DFT results

gallium(III) nitride (GaN) (P42/mnm) was studied in r2SCAN, where its theoretical E_gap equals 2.30 eV. Experimentally, GaN (wurtzite, P63mc) has a band gap of 3.44 eV (300 K).
Within r2SCAN+rVV10, Mg4Te3Br2 (I-4m2) is found to have a theoretical E_gap of 3.04 eV.
yttrium orthoniobate (YNbO4) (I41/amd) was studied in HSE06, where its theoretical E_gap equals 5.77 eV. Measurements on YNbO4 (C2/c) find an optical gap of 4.4 eV (at an unstated temperature, from Tauc plots of transmittance, on a single crystal).
Hf3CaB8 (P6/mmm) was studied in LDA, where its theoretical E_gap equals 0.00 eV.
LuCl3 (R-3c) was studied in r2SCAN, where its theoretical E_gap equals 5.29 eV.
Within r2SCAN+rVV10, Hf2KSbS6 (C2/m) is found to have a theoretical E_gap of 1.93 eV.
Within HSE06, CuCaP (P63/mmc) is found to have a theoretical E_gap of 0.41 eV. As measured, CuCaP (hexagonal, planar Cu-P sheets, P63/mmc) has a band gap of 0.9 eV (film, optical transmission and reflection).
Within HSE06, YCa3Ge2SbTeO14 (Pmna) is found to have a theoretical E_gap of 4.11 eV.